Computed values

Within optB86b-vdW, LuAgP2 [P4/nmm] is found to have a near-Fermi-level density of states (DOS, window half-width ≈ 0.2 eV) of 0.267 states/eV per atom. BaAuZn2Pb [I4mm] was studied in DFT-PBEsol, where its volume equals 24 Å^3/atom. Within LAK, Ni5Ag4 [I4/mmm] is found to have a near-Fermi-level density of states (DOS, window half-width ≈ 0.2 eV) of 0.855 states/eV per atom, a spin polarization near E_F of -66.44 % and a maximum spin magnetic moment on a single atom of 0.730 Bohr magnetons. Within DFT-PBEsol, Na2MoOCl5 [I4mm] is found to have a volume of 25 Å^3/atom. Within DFT-PBEsol, Ga3Al4P6As [R3m] is found to have a calculated band gap of 1.0 eV. BeZn6Se7 [R3m] was studied in GW (G0W0@r2SCAN), where its calculated smallest valence-to-conduction band gap at the same k-point equals 2.777 eV. 87R-silicon carbide (under biaxial strain of +2.4% in the (0001) plane) was studied in Tersoff (force field), where its volume equals 11 Å^3/atom. Measurements on unstrained SiC (R3m) find a volume of 10.36 Å³/atom (diffraction). La2PdAs2 [P63/mmc] (at 1 GPa) was studied in DFT-HSE06, where its calculated band gap equals 0.0 eV.